DFT results

- ScMgGa (P-62m): r²SCAN atomic volume 20 A^3/atom
- Ca2FeO3 (P-3m1): r2SCAN+U ρ_calc 4.11 g/cm^3, formation energy ΔEcp relative to the most competing phases 39 meV/atom
- LiBeP (Pnma): HSE06 calculated band gap 1.9 eV
- SrMn3O4 (Pmn21), transition: Curie: r2SCAN+U fit to orders Curie-Weiss temperature from energy mapping -571 K
- lutetium oxychloride (P4/nmm): G0W0@r2SCAN (with r2SCAN's spin-orbit coupling added) minimum vertical band gap from one-shot GW with spin-orbit coupling 7.24 eV, smallest vertical gap minus band gap by single-shot GW including spin-orbit effects 0.15 eV
- Hf3TiO8 (P1): r2SCANh calculated band gap 4.5 eV
- FeNF3 (I41md): r2SCAN+U atomic volume 14 A^3/atom
- KNaPt3Cu (R3m): r²SCAN formation energy from the elements -0.2 eV atom⁻¹
- Na4O(O2) (Pmna): GGA-PBE ρ_calc 2.27 g/cm^3, E_coh per atom 3.02 eV atom⁻¹
- SrY2BeO5 (I4/mcm): r²SCAN atomic volume 12 A^3/atom
- GaAsH2 (P213): r²SCAN calculated band gap 3.3 eV
- Cs2LiVO4 (F-43m): r²SCAN atomic volume 18 A^3/atom; vs experiment: Cs2LiVO4 (Cmc21): volume 19.02 Å³/atom (diffraction)
- ordered GdOI0.5Br0.5 (P4mm): r2SCAN+rVV10 atomic volume 22 A^3/atom
- Sc2PtIn8 (P4/mmm): r²SCAN atomic volume 22 A^3/atom
- Sr2InTaO6 (I4/m): a fit to the RPA's screening (on r2SCAN's bands) inverse screening length 1.43 Å⁻¹
- tetragonal bismuth titanate: HSE06 calculated band gap 2.8 eV; vs experiment: Bi4Ti3O12 (phase not stated): band gap 2.9 eV